Calculated properties

1. Pb2CdBr6 (lead cadmium bromide) (space group No. 162), (0001) facet: r2SCAN+rVV10 γ_surf 0.09 J m⁻²
2. Ag16Cd7Ge8MoTe8Se24 (space group No. 8): r2SCAN+rVV10 atomic volume 27.1 A^3/atom
3. beta-lithium gallium oxide (110): r2SCAN IP 5.16 eV
4. L12 YPt3 (space group No. 221): r2SCAN ΔEf -1.06 eV atom⁻¹ [measured: formation enthalpy = -348 kJ/mol (give or take 0.021, by direct synthesis calorimetry)]
5. Hf2BBi (space group P63/mmc): r2SCAN density ρ 12.47 g/cm3, formation energy with respect to competing phases -21 meV atom⁻¹, cohesive energy per atom 5.86 eV atom⁻¹, total DOS at the Fermi energy 0.47 per eV per atom
6. V5InC2 (vanadium indium carbide) (space group No. 71): r2SCAN G-modulus 104 GPa, elastic modulus (E) 267 GPa
7. ZrCu6Si2 (space group P4/mmm): r2SCAN ΔEf -0.26 eV atom⁻¹
8. PbGe3S4 (space group No. 6): r2SCAN+rVV10 net magnetic moment μ 0.00 μ_B/atom
9. YNiGa5 (space group P4/mmm): r2SCAN K0 89 GPa
10. CoRu11O48 (cobalt ruthenium oxide) (space group No. 1): r2SCAN+rVV10 density ρ 3.75 g/cm3, formation energy with respect to competing phases 162 meV atom⁻¹, cohesive energy per atom 4.20 eV atom⁻¹
11. intermetallic CaPd6Bi (113) (space group No. 123): r2SCAN γ_surf 1.18 J m⁻²
12. MgV4O8 (space group Imm2), (001) surface, on: anion, u: V 3: r2SCAN+U with 3 eV on V ΔE_H* (anion site) -1.23 eV